Simulation summary

In experiments on CN6O (Pnma), a = 5.431, b = 5.797, c = 13.8 Å (150 K, diffraction, on the paper's own axes). When CN6O (Pnma) is calculated with r2SCAN+D3(BJ), the lattice parameter a is 5.371 Å, the lattice constant b is 5.507 Å, the unit-cell parameter c is 13.85 Å, the ρ is 1.817 g/cm3, the ⟨d_NN⟩ is 1.180 Å and the minimum distance from O to its nearest neighbors is 1.217 Å.

When ZnNa2F4 (I4/mmm) is calculated with GLLB-SC, the hole conductivity effective mass (directional harmonic mean) is 0.955 m₀.